First-principles data

tetragonal yttrium scandium aluminum nitride (Y2Sc4AlN7) [I4mm] was studied in PET-OMAD-S+D3(BJ) (machine-learned potential) (remark: without LO-TO splitting), where its maximum zone-center phonon frequency (no LO-TO splitting) equals 790 1/cm.
Within GFN1-xTB (tight binding), tetragonal ordered Ge0.25Si0.75 [P-4m2] ((100)-plane biaxial strain: +1%) (remark: without LO-TO splitting) is found to have a maximum zone-center phonon frequency (no LO-TO splitting) of 429 1/cm. Measurements on Ge0.25Si0.75 (diamond-type random alloy, Fd-3m) find a highest zone-centre phonon of 502 cm⁻¹ (film, 300 K, Raman scattering).
Within GFN1-xTB (tight binding), hcp copper [P63/mmc] (remark: without LO-TO splitting) is found to have a maximum zone-center phonon frequency (no LO-TO splitting) of 145 1/cm.
Within PET-OMat-S (machine-learned potential), C11b tungsten disilicide (+1% uniaxial deformation along [001]) (remark: without LO-TO splitting) is found to have a maximum zone-center phonon frequency (no LO-TO splitting) of 421 1/cm. In experiments on WSi2 (I4/mmm), the highest zone-centre phonon is 450 cm⁻¹ (film, Raman scattering).